Measurements on NaH2N (Fddd) at ambient pressure find a volume of 11.79 Å³/atom (diffraction). NaH$_2$N (I$\bar{4}$) (at 2 GPa) was studied in GGA-PBEsol, where its volume equals 10.9 Å³/atom. Within LDA, ReFe$_3$N (Pm$\bar{3}$m) is found to have a net magnetic moment of 0.64 μB/atom. Within GGA-PBE, Fe$_2$CoAs$_3$ (Pm) is found to have a formation energy of -0.25 eV/atom. Cu$_3$Sn (P6$_3$/mmc) (+3% uniaxial strain along [1-100], other dimensions held) was studied in GGA-PBEsol, where its lowest optical phonon at the zone centre (negative if imaginary) equals 79.43 cm⁻¹. Within PET-MAD-S 1.6 (machine-learned potential), CdCuF$_3$ (P2/m) is found to have a volume of 16.1 Å³/atom. LaCrTeO6 (P-31c) (+0.75% uniaxial strain along [11-20]) was studied in r²SCAN, where its lattice constant c equals 10.38 Å, its density equals 5.705 g/cm³, its mean distance to the nearest neighbour equals 1.994 Å, its shortest distance from La to its first shell of neighbours equals 2.448 Å, its longest distance from La to its first shell of neighbours equals 2.451 Å and its mean transverse strain equals -0.277 %. Within PBE+D3(BJ), AlB$_5$N$_6$ (P$\bar{6}$m2) (at 0.5 GPa) is found to have a volume of 9.7 Å³/atom. Within HSE06, a sheet of GeSSe is found to have a calculated band gap of 0.76 eV. Within GGA-PBE, MoPb$_2$ (I4/mmm) (remark: without LO-TO splitting) is found to have a highest zone-center phonon frequency of 140 cm-1. MnNi (Amm2) (+3% uniaxial strain along [010]) was studied in optB88-vdW, where its largest spin moment on one atom equals 2.466 μB, its energy relative to the unstrained cell equals 2.730 meV/atom and its uniaxial stress, positive in tension equals 1.475 GPa. B$_4$Sb$_3$P (P$\bar{4}$3m) was studied in r²SCAN, where its density equals 5.589 g/cm³, its mean distance to the nearest neighbour equals 2.117 Å, its lattice constant a equals 5.073 Å and its mean distance from the B site to its 4 nearest neighbours equals 2.201 Å. B$_6$N$_5$P (P$\bar{6}$m2) was studied in MACE-MPA-0+D3(BJ) (machine-learned potential), where its lowest optical phonon at the zone centre (negative if imaginary) equals -573.9 cm⁻¹. Within optB88-vdW, Al$_4$HfZrC$_5$ (R3m) (+2% biaxial strain in the (0001) plane) is found to have a density of states within about 0.4 eV of the Fermi level of 0.157 states/eV per atom. As measured, PtGa2 (Fm-3m) has a volume of 17.21 Å³/atom (diffraction). fluorite-type PtGa2 (Fm-3m) was studied in optB86b-vdW, where its volume equals 17.7 Å³/atom. Pb6SSe2Te3 (C2/m) (+3.6% biaxial strain in the (001) plane) was studied in PET-OMAD-S (machine-learned potential), where its energy relative to the unstrained cell equals 10.75 meV/atom and its mean in-plane stress, positive in tension equals 1.602 GPa. lepidocrocite (HFeO2) (Cmcm) was studied in GGA-PBEsol (remark: not the ground state; doubtful: the run may have ended in a false, metastable or unconverged electronic or spin state), where its net magnetic moment equals 0.94 μB/atom. Ta$_3$SnS$_6$ (P6$_3$/mcm) was studied in LDA, where its volume equals 20.0 Å³/atom. Ti$_3$NbN$_4$ (P4/mmm) was studied in revPBE, where its density of states within about 0.2 eV of the Fermi level equals 0.437 states/eV per atom. Within CHGNet 0.3.0+D3(BJ) (machine-learned potential), matlockite-type SrFBr is found to have a volume of 21.9 Å³/atom. ordered Mg$_{0.25}$Zn$_{0.75}$Se$_{0.5}$Te$_{0.5}$ (Pm) was studied in LDA, where its mean electron effective mass equals 0.09 m_e. AlBN$_2$ (P3m1) was studied in GGA-PBE, where its volume equals 8.4 Å³/atom. TiZr2Al (R-3m) (-0.8% uniaxial strain along [11-20]) was studied in GGA-PBE, where its lattice constant a equals 4.850 Å, its lattice constant c equals 11.80 Å, its density equals 5.372 g/cm³, its mean distance to the nearest neighbour equals 2.944 Å, its shortest distance from Al to its first shell of neighbours equals 2.955 Å and its longest distance from Al to its first shell of neighbours equals 2.959 Å. Within PBEsol+D3(BJ), ordered GaP$_{0.5}$As$_{0.25}$Sb$_{0.25}$ (Cm) (+0.75% shear strain between [100] and [010]) is found to have a calculated smallest direct gap of 0.201 eV. ReVS₄ (P3̄m1) was studied in GGA-PBE (remark: doubtful: it includes the strain energy of another functional's geometry), where its formation energy equals -0.63 eV/atom.